{"compound": "OsPAs", "space_group": "Pmn21", "system": "at 8 GPa", "method": "HSEsol", "calculated VBM–CBM gap [eV]": 1.4}
{"compound": "GaTe", "system": "sheet, +2% uniaxial strain in its plane, at right angles to a shortest lattice vector", "method": "PBEsol+D3", "orientationally averaged effective hole mass (harmonic average) [mₑ]": 0.324}
{"compound": "Pt2LaZn", "space_group": "P4/mmm", "method": "GGA-PBEsol", "electronic density of states near the Fermi level (within about 0.2 eV) [states/eV per atom]": 0.407, "average electron speed at the Fermi level [10⁵ m/s]": 6.160}
{"compound": "6H-SiC", "space_group": "P63mc", "system": "P63mc starting geometry (form 2)", "method": "GFN1-xTB (tight binding)", "ΔE relative to R3m [meV/atom]": -1.34}
{"compound": "Pr2MnTiO6", "space_group": "Fm-3m", "method": "r²SCAN", "remark": "not the ground state", "net magnetization [μB/atom]": 0.6}
{"compound": "TiCrO4", "space_group": "Pmn21", "system": "under +2.25% shear between [010] and [001]", "method": "HSE06", "largest atomic spin magnetic moment [μ_B]": 1.737}
{"compound": "Rh2NiCu", "space_group": "Cm", "method": "optB88-vdW", "electronic density of states near the Fermi level (within about 0.2 eV) [states/eV per atom]": 1.413, "average electron speed at the Fermi level [10⁵ m/s]": 2.112}
{"compound": "Hf4WSi5", "space_group": "R-3m", "method": "GGA-PBE", "cell volume per atom [Å^3/atom]": 18}
{"compound": "WMoS2Se2", "space_group": "P-6m2", "system": "uniaxially strained by +0.75% along [1-100]", "method": "GFN1-xTB (tight binding)", "calculated direct band gap [eV]": 1.373, "expt.": "WMoS2Se2 (alloy, P63/mmc): optical gap = 1.74 eV (nanostructure, UV-Vis absorbance)"}
{"compound": "PtAg2H2", "space_group": "Immm", "method": "GGA-PBEsol", "unit cell dimension a [Å]": 2.889, "b-axis length [Å]": 3.804, "c [Å]": 10.35, "volumetric mass density [g cm⁻³]": 12.05, "mean NN distance [Å]": 1.779, "shortest Pt nearest-neighbour distance [Å]": 1.681}
{"compound": "Al8AsP3Sb4", "space_group": "R3m", "system": "at 3 GPa", "method": "PBE0@PBE", "calculated VBM–CBM gap [eV]": 1.6}
{"compound": "rock-salt AgCl", "space_group": "Fm-3m", "system": "+1.6% biaxial strain in the (111) plane", "method": "r²SCAN", "lowest optical phonon frequency at Γ (imaginary shown as negative) [cm⁻¹]": 114.3}